Calculated properties

With GGA-PBEsol, we obtain for CsRbPt3S4 (Fmm2, no. 42) a formation energy of -0.76 eV per atom.
Calculations on Ga_Si in VSiC2 (P3m1, no. 156) (1/9 substitution) with GGA-PBE yield a density of states within about 0.4 eV of the Fermi level of 0.508 states/eV per atom, a spin polarisation near the Fermi level of 22.48 % and a largest spin moment on one atom of 0.604 μB.
Calculations on CaZn3Cu2 (Cmmm, no. 65) with GGA-PBEsol yield a formation energy of -0.21 eV per atom.
With MS2, we obtain for a 2D slab of InGaS2 (remark: doubtful: the cell and its end members may not have kept one structure) an energy of mixing from InS and GaS as such sheets of 12.71 meV/atom.
Calculations on V_Li^× (site 4 of 6) in Li6SbAsO8 (P2, no. 3) (vs. pure elements, 32 atoms/cell) with SevenNet-l3i5 (machine-learned potential) yield a formation energy of 3.97 eV.
Calculations on Sn_As in LiFeAs (P4/nmm, no. 129) (1/8 substitution) with GGA-PBEsol (remark: doubtful) yield a density of states within about 0.4 eV of the Fermi level of 0.612 states/eV per atom, a spin polarisation near the Fermi level of -12.88 %, a net spin moment of the cell of 3.618 μB and a largest spin moment on one atom of 1.640 μB.
Calculations on a sheet of Sn2Pt2S7Se (Cm) (2 layers) with HSE06@PBE (remark: doubtful) yield an electron affinity of 4.79 eV.
With GGA-PBEsol, we obtain for the (0 1 0) surface plane of GeSi4C (Imm2, no. 44) (3.6 Å thick film) a surface energy of 0.99 J/m².
Measurements on bulk CdZnSe2 (alloy, F-43m) find a band gap of 2.1 eV (experimental value quoted from Adachi's 2009 compilation). Calculations on the (11-20) surface plane of CdZnSe2 (R3m, no. 160) (4.1 Å thick film) with HSE06@PBE yield a calculated smallest direct gap of 3.047 eV.
Calculations on Sn_i^× in Ge3Sn (P-4m2, no. 115) (32-atom simulation cell) with GGA-PBE yield a density of states within about 0.4 eV of the Fermi level of 0.144 states/eV per atom.
With GGA-PBE, we obtain for SnSiO4 (P2, no. 3) a lattice constant a of 5.848 Å, a lattice constant b of 5.133 Å, a lattice constant c of 9.478 Å and a β of the conventional cell of 91.55 °.
Calculations on the (010) surface of α-PbF2 (Pnma) (3.9 Å film) with r²SCAN yield a mean distance to the nearest neighbour of 2.293 Å, a distance between the film's outermost nuclei of 2.108 Å and a shortest distance between two atoms of 2.249 Å.
Calculations on ZrTiO4 (C2/m, no. 12) with GGA-PBEsol yield a volume of 13.2 Å³ per atom.
Calculations on Ag3Cu5O4 (Cm, no. 8) with GGA-PBEsol (remark: doubtful) yield a lattice constant a of 6.282 Å and a lattice constant b of 5.975 Å.
With r²SCAN, we obtain for V_Li^× in rock-salt LiBr (Br-rich environment, 54 atoms per supercell) a formation energy of 0.84 eV.
Calculations on YCuCoP2 (I-4m2, no. 119) with MACE-MPA-0 (machine-learned potential) yield a lowest optical phonon at the zone centre (negative if imaginary) of 78.31 cm⁻¹.
Calculations on the (1 1 1) surface plane of Ag3Zn (Pm-3m, no. 221) (6.9 Å thick film) with GGA-PBEsol yield a surface energy of 0.99 J/m².
Calculations on AlFe (Pm-3m, no. 221) with GGA-PBE yield a net magnetic moment of 0.33 μB per atom.
Calculations on the (1 0 0) surface plane of InGaP2 (Pmn21, no. 31) (4.0 Å thick film) with GGA-PBE yield an ionization potential of 5.70 eV.
Calculations on the (110) surface of MgZnSe2 (P4/mmm) (10.9 Å film) with CHGNet 0.3.0 (machine-learned potential) yield a surface energy of 0.09 J/m².
Calculations on the (1 1 0) surface plane of Ti2CrN3 (I4/mmm, no. 139) (4.2 Å thick film) with DFT-LDA yield a net magnetic moment of 0.39 μB per atom.
With r²SCAN, we obtain for V_Ge^× in Si3GeSn2 (P3m1, no. 156) (24-atom simulation cell) a mean outward shift of the defect site's first shell of neighbours of -0.498 Å and a largest shift of a host atom of 1.234 Å.
With DFT-LDA, we obtain for LaSi2 (Fddd, no. 70) a volume of 20.7 Å³ per atom.
With WC, we obtain for the (11-20) surface plane of TaVC (P3m1, no. 156) (7.5 Å thick film) a density of states within about 0.2 eV of the Fermi level of 0.759 states/eV per atom.
With PBE+D3(BJ), we obtain for Br_Se in Pt2S2SeTe (Pm, no. 6) (1/4 substitution) a substitution energy of 0.65 eV.
Experiment gives bulk Sn3N4 (Fd-3m) a band gap of 1.6 eV (powder, soft X-ray absorption and emission spectroscopy). Calculations on the (0001) surface plane of β-Sn3N4 (3.5 Å thick film) with PBE+D3 yield a calculated smallest direct gap of 1.280 eV.
Calculations on Ga4PAs2Sb (Cm, no. 8) with GGA-PBE yield a shortest distance between two atoms of 2.379 Å.
With GGA-PBE, we obtain for the (1 1 0) surface plane of zinc-blende AlP (7.7 Å thick film) an ionization potential of 5.78 eV.
With GGA-PBEsol, we obtain for a slab cut parallel to the (110) plane of InSb (about 9 Å thick, with phosphorus in place of the outermost antimony) a mean distance to the nearest neighbour of 2.633 Å, a height between the outermost atoms of 6.774 Å and a distance from a replaced site to the nearest atom of the rest of the film of 2.546 Å.
Calculations on a (110) film of InAs (about 9 Å thick, with P for the outermost As) with GGA-PBEsol yield an ionization potential of 5.13 eV.
With GGA-PBEsol, we obtain for PdNiSi2 (Pmn21, no. 31) a volume of 13.2 Å³ per atom.
Calculations on Hf substituting for Ta in TiTaAl2 (Cmmm) (1 in 9) with GGA-PBEsol yield a density of states within about 0.4 eV of the Fermi level of 0.640 states/eV per atom.